crystal; space group; case; functional; remark; ω_max(Γ) [cm^-1]; measured
TaRu2; P6_3/mmc; -; PBEsol; without LO-TO splitting; 257; -
CdI2-type SiS2; -; +2.25% axial strain in the [11-20] direction; rev-vdW-DF2; without LO-TO splitting; 549; unstrained SiS2 (bulk chain structure of edge-sharing tetrahedra, Ibam): highest zone-centre phonon = 630 cm⁻¹ (Raman)
MgTi2Au3; P4/mmm; -; HSE06; without LO-TO splitting; 235; -
Hf2VAu; P4/mmm; -; PBEsol; without LO-TO splitting; 234; -
HfGeO4; I41/a; -; r2SCAN; without LO-TO splitting; 800; -
AlPt2Zn2Ga2; R-3m; -; PET-MAD-S 1.6 (machine-learned potential); without LO-TO splitting; 267; -
Nb3MoRu2; P4/mmm; -; MACE-MPA-0 (machine-learned potential); without LO-TO splitting; 223; -
Ga4Al3NAs6; R3m; -; PBEsol; without LO-TO splitting; 575; -
ordered BeTe0.75Se0.25; Amm2; +1% (010) biaxial strain; HISS; without LO-TO splitting; 535; -
Ca2Co2BSi; Immm; -; r2SCAN; without LO-TO splitting; 814; -
CoPd5; P-62m; +2.25% (10-10) biaxial strain; PET-OMat-S (machine-learned potential); without LO-TO splitting; 194; -
ordered CaIn0.5Ga0.5N; P4mm; under 3 GPa pressure; HSE06; without LO-TO splitting; 736; -
Ti2HfVGe2; P-4m2; -; HSE06; without LO-TO splitting; 325; -
MgBeGe2P4; I-4; under biaxial strain of +2% in the (110) plane, other dimensions fixed; PBEsol; without LO-TO splitting; 501; -
Pt4Ni6LiAu; I4/mmm; fixed Pt4Pd6LiAu cell; PBEsol; without LO-TO splitting; 303; -
CoB; Pnma; +1.6% (001) biaxial strain; PBEsol; without LO-TO splitting; 682; -